Computed values

Task: estimate the optPBE-vdW result for Zr2TiS3H3Br3 (space group No. 8).
Answer: volume per atom 18 Å3/atom

Task: estimate the r²SCAN+D3(BJ) result for SiTe (space group No. 36).
Answer: volume per atom 29 Å3/atom

Q: What does PET-OMat-S (machine-learned potential) give for BeCdGe2Bi4 (space group No. 82)?
A: The volume per atom is 33 Å3/atom.

Task: estimate the r²SCAN+D3(BJ) result for wolframite-type MgMoO4.
Answer: volume per atom 11 Å3/atom
Experimentally, MgMoO4 (C2/m) has a volume of 13.23 Å³/atom (293 K, diffraction).

Task: estimate the mBEEF result for Rb2YScS4 (space group No. 10).
Answer: volume per atom 26 Å3/atom

Task: estimate the r²SCAN result for GaAl2P2As (space group No. 156) (at 2 GPa).
Answer: volume per atom 21 Å3/atom

Q: What does PET-MAD-S 1.6 (machine-learned potential) give for Li6Ag2B (space group Fm-3m)?
A: The volume per atom is 16 Å3/atom.

Q: What does GGA-PBEsol give for Y5N (space group C2/m)?
A: The volume per atom is 26 Å3/atom.